ZrAl3 (P63/mmc)
functional: DFT (r2SCAN)
cell volume per atom: 17.2 A^3/atom
experiment: ZrAl3 (I4/mmm): volume 17.34 Å³/atom (diffraction)

cubic Laves phase HfV$_2$
functional: DFT (PBEsol)
cell volume per atom: 15.7 A^3/atom
experiment: volume 16.97 Å³/atom (diffraction)